Simulation summary

O₅PV (space group P4/nmm), free-standing 2D crystal, 1 layer thick | TASK | computed band gap: 2.33 eV
Ag₃PS₄ (space group Pmn2₁), C replacing P, sublattice concentration 1/4 | DFT (r2SCAN) | computed widest gap near the Fermi level: 1.449 eV | computed gap between filled and empty levels: 0.000 eV; vs measured: undoped Ag3PS4 (Pmn21): band gap 2.43 eV (powder, diffuse reflectance)
Al₂O₆PbTi (space group C2/c) | hybrid DFT (HSE06) | computed smallest direct gap: 4.913 eV
Heusler GeLiNi₂ | hybrid DFT (HSE06) | density of states within about 0.4 eV of the Fermi level: 0.451 states/eV per atom
monoclinic AlNbO4 (space group C2/m), Fe substituting for Al, 12.5% Fe | DFT-PBEsol | net spin moment of the cell: 5 μB | largest spin moment on one atom: 3.803 μB
Hf2TaS5Te (space group P3m1) | HSE06+D3(BJ) | density of states within about 0.4 eV of the Fermi level: 0.259 states/eV per atom
GeHfO₈Si₂ (space group Cmm2), (100)-oriented surface, 9.2 Å thick | HISS (remark: doubtful: it includes the strain energy of another functional's geometry) | surface energy: 1.25 J/m²
AlV₃ (space group P4/mmm), (110)-oriented surface, 6.5 Å thick | SOGGA | work function: 4.70 eV
La2FeSnO6 (space group R-3), Zr substituting for La, 1 in 6 | DFT (r2SCAN) (remark: not the ground state) | net spin moment of the cell: 13 μB | largest spin moment on one atom: 3.966 μB
PtPdNi4 (space group F-43m), neutral Ni vacancy, 24-atom cell | PBEsol+DMFT | largest lasting moment of a d shell in the paramagnet: 0.615 μB | largest instantaneous moment of a d shell: 1.051 μB
CaMg₂Zn₉ (space group C2/m) | DFT (r2SCAN) | formation energy: -0.21 eV per atom
D022 Al₃Nb (space group I4/mmm), Co replacing Al (site 2 of 2), sublattice concentration 1/27 | PBEsol+DMFT | largest lasting moment of a d shell in the paramagnet: 1.088 μB | largest instantaneous moment of a d shell: 1.719 μB
Si₂Sr (space group R3̄m), neutral Sr monovacancy, Si-rich limit, 24-atom supercell | rev-vdW-DF2 (remark: doubtful: it includes the strain energy of another functional's geometry) | formation energy: 1.46 eV
Na₂NiO₂Rb (space group I4/mmm), (100)-oriented surface, 4.6 Å thick | DFT (r2SCAN) | magnetic moment: 0.17 μB per atom
AlGaPt₂Sr (space group I4̄m2) | DFT-PBEsol | density of states within about 0.4 eV of the Fermi level: 0.459 states/eV per atom
h-Al₂Ti, Cu replacing Al (site 3 of 3), sublattice concentration 1/24 | hybrid DFT (HSE06) | density of states within about 0.4 eV of the Fermi level: 0.360 states/eV per atom
CaYPd6 (space group P4/mmm), neutral Y vacancy, 32-atom cell, from the pure elements | SCAN+rVV10 (remark: doubtful: it includes the strain energy of another functional's geometry) | formation energy: 5.71 eV
IrLa₆Te₂ (space group P6̄2m) | DFT (r2SCAN) | elastic constant C33: 88.04 GPa | elastic constant C44: 32.46 GPa | Poisson's ratio (Hill average): 0.283 | longitudinal speed of sound in a polycrystal: 3.369 km/s | transverse speed of sound in a polycrystal: 1.853 km/s | elastic Debye temperature: 196.0 K
I₅Na₄Tl (space group Immm) | DFT-PBEsol | lowest optical phonon at the zone centre (negative if imaginary): 24.04 cm⁻¹
As₂GaIn₅P₄ (space group P3m1), neutral As antisite on the In site (site 5 of 5), cell size N_atoms = 36 | DFT-PBEsol (remark: doubtful) | net spin moment of the cell: 0.222 μB | largest spin moment on one atom: 0.021 μB
wurtzite MgS | hybrid DFT (HSE06) | lattice constant a: 4.027 Å | lattice constant c: 6.448 Å | density: 2.067 g/cm³ | mean distance to the nearest neighbour: 2.449 Å | shortest distance between two atoms: 2.449 Å; vs measured: MgS (cubic, Fm-3m): density 2.68 g/cm³ (298 K)
AsGa₂Ti₆ (space group P6̄2m) | rMS-RPBEl | density of states within about 0.2 eV of the Fermi level: 0.767 states/eV per atom
MgRuO3 (space group P6322) | HSEsol | computed band gap: 0.00 eV
EuFSbZn, slab model of the (100) surface, with a thickness of about 8 Å | hybrid DFT (HSE06) | ionization energy: 3.40 eV